With DFT-PBE, we obtain for the (1 0 0) facet of CoNiSi$_{4}$ (space group P4/nmm) (7.6 Å film) an average nearest-neighbor distance of 2.316 Å, a geometric slab thickness excluding atomic radii of 5.877 Å and a closest atom–atom distance of 2.270 Å.
With PET-MAD-S 1.6 (machine-learned potential), we obtain for the neutral point defect V$_{Sr}$ in SrAu$_{5}$ (space group P6/mmm) (54-atom cell, Au-rich) a defect formation enthalpy ΔH$_{f}$ of 0.6 eV.
With DFT (r2SCAN), we obtain for KRbHfCl6 (space group F-43m) (remark: doubtful) a hole conductivity effective mass (directional harmonic mean) of 1.557 m0.
With DFT-PBEsol, we obtain for the (001) surface of rock-salt CsBr (space group Fm-3m) (14.4 Å film) an E$_{vac}$ − E$_{CBM}$ of 1.4 eV.
Calculations on Ta substituting for Zr in ZrGeO4 (space group Pmn21) (1 in 4) with DFT (r2SCAN) yield a calculated widest DOS gap near the Fermi level E$_{F}$ of 2.364 eV and a calculated gap between the highest occupied and lowest unoccupied levels of 0.000 eV.
With r2SCAN+D3(BJ), we obtain for the (11$\bar{2}$0) facet of SrSi$_{2}$ (space group R$\bar{3}$m) (3.9 Å film) (remark: doubtful) a N(E) within ~0.2 eV of E$_{F}$ of 0.244 states/eV per atom.
Calculations on the point defect P$_{Si}$ (site 3 of 8) in SnGeSi$_{4}$ (space group Cm) (1 in 24) with DFT-PBE (remark: doubtful: it includes the strain energy of another functional's geometry) yield an energy of substitution of 0.1 eV.
Calculations on C40 TaSi$_{2}$ with PET-MAD-S 1.6 (machine-learned potential) yield a volume of 14 Å³ per atom. Experiment gives it a volume of 14.47 Å³/atom (diffraction).
With DFT (LDA), we obtain for ScInAlGaN4 (space group P2/m) (remark: doubtful: it includes the strain energy of another functional's geometry) an energy of mixing ΔE$_{mix}$ (reference states: ScInAl$_{2}$N$_{4}$ and ScInGa$_{2}$N$_{4}$, both in space group P2/m) of 13.20 meV/atom.
Calculations on BAs (space group I$\bar{4}$m2) (under -0.8% of biaxial strain in the (001) plane) with DFT-PBE yield a unit-cell edge length a of 3.381 Å and a cell length c of 4.831 Å.
With hybrid DFT (HSE06), we obtain for ZnCdV$_{2}$O$_{7}$ (space group C2) a calculated band gap of 3.8 eV.
With r2SCAN+SOC, we obtain for Te substituting for Sb (site 2 of 2) in Ga2AsSb (space group R3m) (1 in 8) (remark: doubtful: it includes the strain energy of another functional's geometry) an energy of substitution of 0.4 eV.
With HSE06+D3(BJ), we obtain for In4TeSSe2 (space group Cm) a calculated band gap of 0.9 eV.
Calculations on the point defect Li$_{Cd}$ in ordered Cd$_{0.125}$Zn$_{0.875}$S (space group P3m1) (1 in 4) with r2SCAN+D3(BJ)-ATM (remark: doubtful: it includes the strain energy of another functional's geometry) yield an energy of substitution of -0.2 eV.
Calculations on the (10-10) surface of SiGe (space group P63mc) (6.8 Å film, hydrogen-capped) with DFT (r2SCAN) yield an E$_{vac}$ − E$_{CBM}$ of 3.5 eV.
With PBE+D3(BJ), we obtain for the point defect Bi$_{Se}$ in ZrTiS$_{2}$Se$_{2}$ (space group P$\bar{3}$m1) (1 in 8) a unit-cell edge length a of 3.507 Å, a cell length c of 11.81 Å, an avg. dopant–NN distance (3 neighbors) of 3.079 Å and a relative change in volume per atom of 0.174 %.